DFT results

Crystal & Space group & Case & Functional & Remark & Result & experiment \\
\hline
YAG (Al$_5$Y$_3$O$_{12}$) & - & - & revPBE+D3 & - & electronic dielectric constant 3.61 & electronic permittivity = 3.5 (garnet) \\
hashemite (CrBaO$_4$) & - & - & r2SCAN+D3 & - & effective isotropic shear modulus μ 15.7 GPa; Young's modulus (isotropic average) 43.1 GPa; isotropic Poisson's ratio 0.375; C$_{11}$ 96.2 GPa; C$_{12}$ 51.5 GPa; C$_{13}$ 39.4 GPa & - \\
ThCr2Si2-type Pd$_2$BaAs$_2$ & I4/mmm, tetragonal & - & optB88-vdW & - & volume per atom 21.6 Å3/atom & - \\
Rb$_2$In$_2$Te$_6$O$_{16}$ & P-1, triclinic & - & r2SCANh & - & computed direct gap E$_g$^dir 4.37 eV & - \\
CrS & C2/c & - & revTPSS & - & ΔH$_f$ -0.53 eV atom⁻¹ & formation enthalpy = -155.6 kJ/mol (monoclinic, 298 K) \\
Ni3S4 & Fd-3m & - & PBE+D3 & D3 may have made this false & net magnetic moment μ 0.00 μ_B/atom & - \\
ScGdO$_3$ & Pnma, orthorhombic & - & LAK & - & a 5.796 Å; unit-cell parameter b 8.009 Å; unit cell dimension c 5.526 Å & a = 5.742, b = 7.926, c = 5.482 Å (diffraction, on the paper's own axes) \\
Mg$_2$Si & Fm-3m, cubic & - & PBEsol, harmonic, on the crystal relaxed again in that & without LO-TO splitting & highest optical phonon frequency at Γ 281 cm^-1 & highest zone-centre phonon = 267 cm⁻¹ (at 300 K) \\
Li2GeO3 & Cmc21 & on the r2SCAN structure & r2SCAN with independent particles and G0W0's gap, at long wavelengths & - & refractive index 1.62; birefringence δ 0.0249 & refractive index = 1.7 (at 589 nm) \\
Ag$_2$KSbS$_3$ & P-1, triclinic & - & HSE06 & - & a 6.841 Å; unit-cell parameter b 9.499 Å; unit cell dimension c 11.050 Å; unit-cell parameter α 91.40 °; unit-cell angle β 92.63 °; unit cell angle ∠(a, b) 90.13 ° & - \\
NaNO$_2$ & Imm2, orthorhombic & - & revTPSS & - & compression modulus 23 GPa & bulk modulus = 21.9 GPa (single crystal, X-ray diffraction in a diamond anvil cell) \\
NaCl-type LiI & - & - & LDA & - & static dielectric constant κ 13.3 & static permittivity = 16.85 \\
AlScO$_3$ perovskite & Pnma, orthorhombic & - & rVV10 & - & ΔH$_f$ -3.47 eV atom⁻¹ & - \\
NbTbBa$_2$O$_6$ & I4/m, tetragonal & - & PBE+D3 & - & ΔH$_f$ -3.17 eV atom⁻¹ & - \\
C15 Al$_2$Sc & Fd-3m, cubic & - & PBE+D3 & - & ΔH$_f$ -0.50 eV atom⁻¹ & formation enthalpy = -141.6 kJ/mol (reaction calorimetry) \\
paraelectric SbSI & Pnma, orthorhombic & - & HSE06 & - & a 9.005 Å; unit-cell parameter b 4.085 Å; unit cell dimension c 10.503 Å & a = 8.52, b = 4.1, c = 10.13 Å (diffraction, on the paper's own axes) \\